Q: What does evGW0@r²SCAN give for a 2D sheet of tetragonal LiO2Cl [P4_2/ncm, no. 138] (1 ML) (remark: doubtful)?
A: The computed bandgap energy is 7.71 eV.

Task: estimate the DFT-HSE06 result for trigonal Fe-Co compound Fe7Co2 (10-10) [P-3m1, no. 164] (3.4 Å thick layer).
Answer: computed bandgap energy 0.00 eV

Q: What does DFT-HSE06 give for tetragonal MgSc2Ge2 (magnesium scandium germanide) [P4/mbm, no. 127]?
A: The computed bandgap energy is 0.00 eV.

Task: estimate the LAK result for the (001) surface of wolframite-type MgWO4 [P2/c] (4.9 Å film).
Answer: computed bandgap energy 5.09 eV
Experimentally, bulk MgWO4 (wolframite, monoclinic, P2/c) has a band gap of 4.06 eV.

Q: What does HSE06+D3(BJ) give for a 2D sheet of monoclinic Nb2WS6 (niobium tungsten sulfide) [C2/m, no. 12] (2-layer-thick film)?
A: The computed bandgap energy is 0.00 eV.

Task: estimate the HISS result for a (0 0 1) slab of cubic zirconium disulfide (ZrS2) [Fd-3m, no. 227] (10.3 Å thick layer).
Answer: computed bandgap energy 1.89 eV
In the lab, bulk ZrS2 (P-3m1) shows a band gap of 1.82 eV.

Q: What does DFT-HSE06 give for a (1 0 0) slab of tetragonal Sr4PbS5 (strontium lead sulfide) [I4/mmm, no. 139] (8.4 Å thick layer)?
A: The computed bandgap energy is 2.61 eV.

Task: estimate the DFT-HSE06 result for orthorhombic Ga2AlN2As [Imm2, no. 44].
Answer: computed bandgap energy 0.00 eV

Task: estimate the DFT-HSE06 result for tetragonal Ca2RhAgN (calcium rhodium silver nitride) [P4/mmm, no. 123].
Answer: computed bandgap energy 0.00 eV

Q: What does DFT-HSE06 give for tetragonal Y-Sc-Cu compound YScCu [I4mm, no. 107]?
A: The computed bandgap energy is 0.00 eV.

Task: estimate the DFT-HSE06 result for a (10-10) slab of hexagonal Al2C (aluminum carbide) [P6_3/mmc, no. 194] (13.5 Å thick layer) (remark: doubtful).
Answer: computed bandgap energy 0.30 eV

Task: estimate the DFT-PBEsol result for monoclinic ordered Sn0.5Ge0.5HfBr6 [C2/m, no. 12].
Answer: computed bandgap energy 2.18 eV

Q: What does DFT-r2SCAN give for a (1 1 0) slab of tetragonal MnSn4Te5 (manganese tin telluride) [I4, no. 79] (20.7 Å thick layer) (remark: not the ground state)?
A: The computed bandgap energy is 0.34 eV.

Q: What does DFT (LDA) give for a slab cut parallel to the (11-20) plane of Y2CuAs2 (yttrium copper arsenide) (with a thickness of about 8 Å, orientation given in the ordered crystal's own axes)?
A: The computed bandgap energy is 0.00 eV.

Q: What does DFT-HSE06 give for the (100) surface of Ru2Co3 [C2/m] (10.9 Å film)?
A: The computed bandgap energy is 0.00 eV.

Q: What does DFT-r2SCAN give for a slab cut parallel to the (10-10) plane of Zr-Ga-Al compound Zr6Ga2Al (with a thickness of about 13 Å, orientation given in the ordered crystal's own axes)?
A: The computed bandgap energy is 0.00 eV.